Crystal; Space group; Functional; Formation energy [eV per atom]; measured
Ba3GeO; Pnma; r2SCAN; -1.5; -
Ra2MgPoO6; #225; r2SCAN; -2.2; -
AgGdS2; I41md; r²SCAN+rVV10; -1.5; -
AcMnO3; #221; r2SCAN; -3.0; -
Cs2MnF5; #5; r²SCAN+U+rVV10; -3.0; -
MgFe4TiO8; C2/m; r²SCAN+U; -2.2; -
Sc2Ti5B8O2; #71; r2SCAN; -1.5; -
IrSeI; #186; r²SCAN+rVV10; -0.2; -
CsAlO2; #227; HSE06; -2.6; -
Ag2TeSe2S; #9; HSEsol; -0.1; -
wurtz-stannite Cu2ZnSiS4; -; PBE; -0.6; -
Ta2W2C3; #166; r2SCAN; -0.4; -
KFeO2; P6322; r²SCAN+U; -1.7; KFeO2 (Pbca): formation enthalpy -691 kJ/mol (298 K, thermochemical tables)
BaCu2Sb2; #129; r2SCAN; -0.5; -
Mo2P3; #36; r2SCAN; -0.5; -
spinel Na2MoO4; -; HSE06; -2.1; formation enthalpy -1466 kJ/mol (powder, 298.15 K, solution calorimetry in NaOH solution)